DFT results

At the HSEsol+SOC level, a (100) slab of K<sub>4</sub>OBr<sub>2</sub> (space group I4/mmm, No. 139) (slab thickness = 10.2 Å) shows a calculated minimum direct band gap of 2.246 eV. According to HISS, the (110) surface of Ga2PSb (space group I-42d) (16.3 Å film) has a calculated minimum direct band gap of 2.024 eV. According to LDA, a two-dimensional crystal of ordered GeS<sub>0.5</sub>Se<sub>0.5</sub> (space group Pmc2<sub>1</sub>, No. 26) (1 layer thick) has a calculated minimum direct band gap of 0.979 eV. Experiment gives bulk GeS0.5Se0.5 (alloy, Pnma) a smallest direct gap of 1.38 eV (polarised absorption and photoreflectance). At the HSE level, a (010) slab of ZrO<sub>2</sub> (space group C2/m, No. 12) (slab thickness = 7.4 Å) shows a calculated minimum direct band gap of 5.118 eV. When bulk ZrO2 (monoclinic, P21/c) is measured, the smallest direct gap is 5.3 eV (electron energy loss spectroscopy). At the LAK level, the (100) surface of Ba5SSe4 (space group Immm) (9.2 Å film) shows a calculated minimum direct band gap of 2.408 eV. According to HISS+SOC, a (010) slab of PbSn<sub>2</sub>Te<sub>3</sub> (space group Immm, No. 71) (slab thickness = 15.9 Å) has a calculated minimum direct band gap of 0.246 eV. At the sX-LDA level, ordered GaP<sub>0.2</sub>Sb<sub>0.8</sub> (space group Imm2, No. 44) shows a calculated minimum direct band gap of 0.348 eV. At the HSE level, YAgS<sub>2</sub> (space group P3m1, No. 156) shows a calculated minimum direct band gap of 3.292 eV and a hole effective mass m<sub>h</sub>* harmonically averaged over directions of 0.907 m0. At the HSE level, a (010) slab of RbSr<sub>2</sub>TaO<sub>5</sub> (space group Immm, No. 71) (slab thickness = 6.2 Å) shows a calculated minimum direct band gap of 3.327 eV. At the HSE level, a (11-20) slab of ordered Hg<sub>0.5</sub>Zn<sub>0.5</sub>S (space group R3m, No. 160) (slab thickness = 4.0 Å) shows a calculated minimum direct band gap of 2.889 eV. At the r²SCAN level, a (100) slab of Zn<sub>2</sub>CdTe<sub>3</sub> (space group Cmc2<sub>1</sub>, No. 36) (slab thickness = 13.1 Å) shows a calculated minimum direct band gap of 2.174 eV. According to GGA-PBEsol, a thin film exposing the (100) face of Ca<sub>4</sub>GeS<sub>5</sub> (approximately 9 Å thick, indexed in the unit cell of the ordered structure) has a calculated minimum direct band gap of 2.398 eV. According to GGA-PBEsol, NaCuZrTe<sub>3</sub> (space group Pnma, No. 62) (remark: doubtful: the gap is so narrow that the bands may be crossed or inverted) has a calculated minimum direct band gap of 0.038 eV. According to AM05, a (001) slab of TeSe (space group P2<sub>1</sub>2<sub>1</sub>2<sub>1</sub>, No. 19) (slab thickness = 5.6 Å) has a calculated minimum direct band gap of 1.038 eV. Experiment gives bulk Se0.5Te0.5 (alloy, P3121) an optical gap of 0.75 eV (approximate, nominal composition, optical absorption). At the LDA level, Pb<sub>4</sub>SnTe<sub>5</sub> (space group I4/mmm, No. 139) shows a calculated minimum direct band gap of 0.496 eV. Experimentally, Pb0.8Sn0.2Te (alloy, Fm-3m) has a band gap of 0.21 eV (300 K, p-type, near-surface region, from extrapolation of capacitance curve, electrolyte capacitance-voltage). According to HSEsol, the (11-20) surface of Sr3Bi2 (space group P-3m1) (8.4 Å film) has a calculated minimum direct band gap of 0.529 eV.